Simulation summary

Q: What does r2SCAN+U give for SrFeInO4 (R3m)?
A: The magnetization M is 0.00 μ_B/atom.

Q: What does r2SCAN+rVV10 give for TlAsS2 (P1) (no spin)?
A: The cell volume per atom is 26.0 A^3/atom.
Experimentally, TlAsS2 (P21/c) has a volume of 25.61 Å³/atom (diffraction).

Task: estimate the r2SCAN+rVV10 result for Tl2TiBr6 (P4/mnc).
Answer: density 5.81 g/cm3, energy relative to the most stable decomposition products -49 meV/atom and cohesion energy 3.27 eV/atom

Task: estimate the the Bethe-Salpeter equation (on r2SCAN's bands) result for Cs3TlBr6 (R-3c) (gap: HSE06).
Answer: Bethe-Salpeter binding energy Eb of the first singlet exciton 1.306 eV and energy of the lowest singlet exciton relative to the lowest triplet 175.5 meV

Q: What does r2SCAN+U give for AgWF8 (P2_1/m)?
A: The density is 5.32 g/cm3.

Q: What does r2SCAN give for GdMgTl2 (P4/mmm)?
A: The ΔEf is -0.33 eV/atom.

Q: What does HSE06 give for ScCrN2 (Fmmm)?
A: The computed direct gap Eg^dir is 2.66 eV.

Q: What does HSE06 give for RbHSe·H2O (Cmc2_1)?
A: The computed band gap is 4.14 eV.

Q: What does HSE06 give for Li2Zn(CO3)2 (P-1)?
A: The computed band gap is 6.25 eV.

Q: What does r2SCAN+rVV10 give for CsMn2Cd2As3 (P6_3/mmc)?
A: The ΔEf is -0.41 eV/atom.

Q: What does PBE give for La3RuC4 (Immm)?
A: The cell volume per atom is 16.3 A^3/atom.

Task: estimate the PBE result for MgCu2Al (Fm-3m).
Answer: ΔEf -0.18 eV/atom